copper gallium oxide [No. 6] was studied in r²SCAN-L (remark: doubtful: the average over energy may be far from the value at the Fermi level itself, and can even change the other way), where its density of electronic states g(E) within roughly 0.4 eV on either side of the Fermi level equals 0.275 states/eV per atom.

Within r2SCAN, tetragonal cesium lead iodide is found to have a ρ_calc of 4.835 g/cm3, an average nearest-neighbor distance of 3.357 Å, a lattice parameter a of 8.751 Å, a c-axis length of 6.465 Å and a smallest separation between any lead atom and another atom of 3.197 Å. When it is measured, a = 8.827, c = 6.299 Å (β, tetragonal perovskite, high-temperature phase).

Within PBEsol, UCoAl [P-62m] is found to have a cell volume per atom of 15.9 Å³ per atom.

HfSc2PdCu2Zn3 [No. 38] was studied in r2SCAN, where its density of electronic states g(E) within roughly 0.2 eV on either side of the Fermi level equals 0.692 states/eV per atom.

SnReS4 [No. 12] (keeping the SnReSe4 lattice) was studied in PBEsol, where its calculated bandgap equals 0.00 eV.

tungsten diselenide [No. 187] was studied in GFN1-xTB (tight binding) (remark: doubtful: it relaxed to a cell whose proportions differ from the given one's by over 8%), where its hole effective mass (harmonic mean over directions) equals 0.921 m0. Experimentally, WSe2 (monolayer, P63/mmc) has a hole mass of 0.45 m_e (monolayer, temperature dependence of Shubnikov-de Haas oscillation amplitude).

Within mBJ, HfO2 [Pca21] is found to have a hole effective mass (harmonic mean over directions) of 2.117 m0.

Within BEEF-vdW, VTe5 [No. 63] is found to have a formation energy of -0.11 eV/atom.

Within PET-OMat-S (machine-learned potential), Ru5Rh3 [Im-3m] is found to have a formation energy of 0.54 eV/atom.

PbSi6C3Ge4 [No. 160] was studied in SOGGA, where its density of electronic states g(E) within roughly 0.4 eV on either side of the Fermi level equals 0.118 states/eV per atom.

Ir3Au [P4/mmm] was studied in r2SCAN, where its ρ_calc equals 21.31 g/cm3, its average nearest-neighbor distance equals 2.703 Å, its lattice parameter a equals 2.763 Å, its c-axis length equals 7.897 Å and its smallest separation between any gold atom and another atom equals 2.763 Å.

Within vdW-DF2, Zr3PtNiAgAl3 [No. 189] is found to have a density of electronic states g(E) within roughly 0.4 eV on either side of the Fermi level of 0.583 states/eV per atom.